Calculated properties

B5N2As3 (Imm2) was studied in HSE06 hybrid DFT, where its theoretical minimum direct energy gap equals 0.816 eV.
Within DD-r²SCANH+SOC, ordered Mg0.75Hg0.25S (P-43m) ((110) in-plane biaxial strain of +3%, no out-of-plane cell relaxation) is found to have a theoretical minimum direct energy gap of 3.373 eV.
Within HSE06 hybrid DFT, LaAu5F8 (I-4m2) is found to have a theoretical minimum direct energy gap of 2.157 eV.
AsSeCl (P21/m) was studied in optB88-vdW, where its theoretical minimum direct energy gap equals 1.152 eV.
Experimentally, unstrained CuGaS2 (chalcopyrite, I-42d) has a band gap of 2.38 eV (298 K). Within r2SCAN meta-GGA, CuGaS2 (I-42d) (constrained to the CuInS2 lattice) is found to have a theoretical minimum direct energy gap of 0.595 eV.
Within DD-RSH-CAM, Ba4HfGe3O12 (P4/mmm) is found to have a theoretical minimum direct energy gap of 4.572 eV.
Within HSE06 hybrid DFT, B2 ZrZn (remark: doubtful) is found to have a theoretical minimum direct energy gap of 0.628 eV.
Within HSE06 hybrid DFT, Lu2BiAsO8 (C2) ((001) in-plane biaxial strain of +2.4%, no out-of-plane cell relaxation) is found to have a theoretical minimum direct energy gap of 2.849 eV.
Within GLLB-SC, ordered Mg0.25Cd0.75Te (P3m1) (+1% uniaxial strain parallel to [1-100]) is found to have a theoretical minimum direct energy gap of 1.767 eV.
Within HSE06 hybrid DFT, TlSe-type TlInTe2 (I4/mcm) is found to have a theoretical minimum direct energy gap of 0.895 eV.
Within HISS, SbAsO4 (I41md) (on the lattice of RuAsO4) is found to have a theoretical minimum direct energy gap of 4.254 eV.
zinc-blende SiGe (F-43m) was studied in HLE17, where its theoretical minimum direct energy gap equals 1.644 eV.
Measurements on unstrained BaCu2GeSe4 (P3121) find a band gap of 1.88 eV (powder). BaCu2GeSe4 (I222) (-0.75% (001) biaxial strain) was studied in HSE06 hybrid DFT, where its theoretical minimum direct energy gap equals 1.219 eV, its total energy per atom referenced to zero strain equals 0.596 meV atom⁻¹ and its average in-plane stress (tensile positive) equals -0.487 GPa.
When PbSe0.5Te0.5 (alloy, Fm-3m) is measured, the band gap is 0.3 eV (300 K, optical gap). Within DFT-LDA, Pb2SeTe (Pmc21) is found to have a theoretical minimum direct energy gap of 1.010 eV.
Within DFT (PBEsol), KGaSiSeS3 (P1) is found to have a theoretical minimum direct energy gap of 3.177 eV.
Ti3S5Se (P3m1) was studied in HSE06+D3(BJ), where its theoretical minimum direct energy gap equals 1.361 eV.
Sc3In3GaN7 (R3m) was studied in LAK, where its theoretical minimum direct energy gap equals 1.612 eV.
In experiments on unstrained BeTe (F-43m), the smallest direct gap is 4.2 eV. BeTe (F-43m) (+2.25% shear strain between [110] and [001]) was studied in revPBE0, where its theoretical minimum direct energy gap equals 4.958 eV, its total energy per atom referenced to zero strain equals 1.892 meV atom⁻¹ and its shearing stress (τ) equals 1.167 GPa.
Within DSH, GePtO4 (I4_1md) is found to have a theoretical minimum direct energy gap of 3.699 eV.
Experiment gives Ta2O5 (Amm2) at ambient pressure a band gap of 4.0 eV (powder, diffuse reflectance). Within HSE06 hybrid DFT, B-Ta2O5 (pressurized to 9 GPa) is found to have a theoretical minimum direct energy gap of 5.069 eV.
Within HSE06 hybrid DFT, MgZnCd2Te4 (Cm) (-1.5% (010) biaxial strain) is found to have a theoretical minimum direct energy gap of 1.969 eV.
orthorhombic LaTaO4 (-3.6% (010) biaxial strain) was studied in RS-DDH+SOC, where its theoretical minimum direct energy gap equals 5.824 eV.
In the lab, unstrained PbS (rocksalt, Fm-3m) shows a smallest direct gap of 0.41 eV (300 K, direct). galena (PbS) (Fm-3m) (+1% biaxial strain in the (111) plane) was studied in r²SCAN0, where its theoretical minimum direct energy gap equals 1.661 eV, its total energy per atom referenced to zero strain equals 1.219 meV atom⁻¹ and its average in-plane stress (tensile positive) equals 0.854 GPa.
In3AlSb2As2 (C2) (pressurized to 1.5 GPa) was studied in HSE06 hybrid DFT, where its theoretical minimum direct energy gap equals 0.938 eV.
HgIn2PbBr4 (C2/m) was studied in HSE06 hybrid DFT, where its theoretical minimum direct energy gap equals 2.623 eV and its hole effective mass mh* harmonically averaged over directions equals 0.679 m_e.
Within DFT (PBEsol), Ga5AlN6 (Pmm2) is found to have a theoretical minimum direct energy gap of 1.995 eV.
Within DFT-LDA, HfZr2SiC4 (P3m1) is found to have a theoretical minimum direct energy gap of 0.855 eV.
ordered Si0.125Ge0.875 (P3m1) was studied in HISS+SOC, where its theoretical minimum direct energy gap equals 0.877 eV.
YSc3In2N6 (P3m1) was studied in HSEsol, where its theoretical minimum direct energy gap equals 1.922 eV.
Measurements on Hg3Te2I2 (C2/c) find a band gap of 1.93 eV. Within MS1, Hg3Te2I2 (I2_13) is found to have a theoretical minimum direct energy gap of 1.785 eV.
Within HSE06 hybrid DFT, Rb2YSbTe4 (P2/m) (constrained to the K2YSbTe4 lattice) is found to have a theoretical minimum direct energy gap of 1.826 eV.
AgTaS3 (Cmcm) was studied in HSE06 hybrid DFT (remark: doubtful), where its theoretical minimum direct energy gap equals 0.850 eV.